{"formula": "Mg₃(BO₃)(OH)₂F", "sg": "P2₁/m", "xc": "r2SCAN+rVV10", "net moment [μB per atom]": 0.00}
{"formula": "ErCuIn", "sg": "P6̄2m", "case": "(213̄1) surface", "xc": "r2SCAN meta-GGA", "surface energy [J/m²]": 1.35}
{"formula": "B2 TiOs", "sg": "Pm-3m", "xc": "r2SCAN meta-GGA", "density [g/cm³]": 13.52, "energy above competing phases [meV/atom]": -275, "cohesive energy [eV/atom]": 7.21, "states at Fermi level [per eV per atom]": 0.16}
{"formula": "GaAl₄Sb₅", "sg": "Imm2", "xc": "G0W0 from HSE06", "least direct gap by G0W0 from HSE06 [eV]": 2.10, "excess of the least direct gap over the band gap by G0W0 from HSE06 [eV]": 0.23, "observed": "Al0.8Ga0.2Sb (alloy, F-43m): band gap 1.49 eV (300 K, cast ingot, p-type 8.6e17 to 2.8e18 cm-3, optical)"}
{"formula": "Ti4VGe3", "sg": "I4/mcm", "case": "(101) surface", "xc": "r2SCAN meta-GGA", "surface energy [J/m²]": 1.88}
{"formula": "AlB2-type YB₂", "sg": "P6/mmm", "xc": "the RPA on formation and cohesion (on r2SCAN's orbitals)", "formation energy by the RPA [eV per atom]": -0.65, "cohesive energy by the RPA [eV per atom]": 5.81}
{"formula": "CuBeGaSe₃", "sg": "Cm", "xc": "r2SCAN+rVV10", "energy of formation [eV per atom]": -0.66}
{"formula": "GdFeAl₄", "sg": "P2₁/m", "xc": "r2SCAN meta-GGA", "bulk modulus [GPa]": 88}
{"formula": "chalcopyrite Ga₂SbAs", "xc": "r2SCAN+rVV10", "net moment [μB per atom]": 0.00}
{"formula": "MgSnN₂", "sg": "Pmc2₁", "xc": "r2SCAN meta-GGA", "energy of formation [eV per atom]": -0.50}
{"formula": "orthorhombic Ca₂Si", "xc": "r2SCAN meta-GGA", "energy of formation [eV per atom]": -0.55, "observed": "formation enthalpy -168 kJ/mol, or -0.5804 eV/atom (powder, 298 K, Knudsen effusion mass spectrometry and microbalance)"}
{"formula": "CdP₂", "sg": "Pna2₁", "xc": "HSE06 hybrid DFT", "volume [Å³ per atom]": 23.5, "observed": "volume 23.07 Å³/atom (diffraction)"}